DFT results

Formula	Symmetry	Case	Method	Remark	Result	observed
Sb$_4$S$_5$Se	Cm	2D sheet, 2 ML	HSE06@PBE	doubtful	ionisation energy 5.38 eV	-
zhangpeishanite (BaFCl)	-	I-for-Cl substitution, 1/8 substitution	r²SCAN	-	unit-cell parameter a 4.446 Å; cell length c 7.327 Å; average distance from the dopant site to its 9 nearest neighbors 3.433 Å; per-atom volume change ΔV/V$_0$ 3.502 %	-
LiLaBi2	P4/nmm	-	GGA-PBEsol	-	E$_f$ -0.79 eV atom⁻¹	-
CdHgSeTe	Pmm2	Cl-for-Te substitution, 12.5% Cl doping	GGA-PBE	-	unit-cell parameter a 4.549 Å; unit-cell edge length b 4.560 Å; cell length c 6.501 Å; average distance from the dopant site to its 4 nearest neighbors 3.099 Å; per-atom volume change ΔV/V$_0$ 1.001 %	-
Ge4SSeTe2	P21/m	sheet, 2 layers	LDA	-	cleavage energy 0.58 J/m2	-
CsRb$_6$Na$_5$O$_{12}$	Pmm2	-	WC	-	electron band mass 2.45 m_e	-
CrMn$_2$O$_6$	Cmce	-	MACE-MPA-0+D3(BJ) (machine-learned potential)	-	volume 12.0 Å3/atom	-
Na$_2$CdSi	F-43m	-	GGA-PBE	-	volume 21.1 Å3/atom	-
Sn$_3$SeTe$_2$	P-3m1	neutral Te vacancy, 24-atom simulation cell	GGA-PBEsol	-	mean outward NN displacement Δr around the defect -0.143 Å; maximum atomic displacement in the host lattice 0.389 Å	-
Sc$_3$GaAlN$_5$	Cm	neutral Sc vacancy (site 3 of 3), 30-atom supercell, elemental reference states	LAK	doubtful: it includes the strain energy of another functional's geometry	formation energy E$_f$ 9.11 eV	-
CaAl2Si2-type BaCd$_2$As$_2$	-	(10-11) facet, 6.9 Å thick	HSE06@PBE	-	theoretical bandgap energy 1.07 eV	bulk BaCd2As2 (P-3m1): band gap 0.73 eV (powder, photoluminescence)
LuNiP	F-43m	neutral Lu vacancy, 24-atom cell	GGA-PBEsol	-	mean outward NN displacement Δr around the defect -0.926 Å; maximum atomic displacement in the host lattice 0.926 Å	-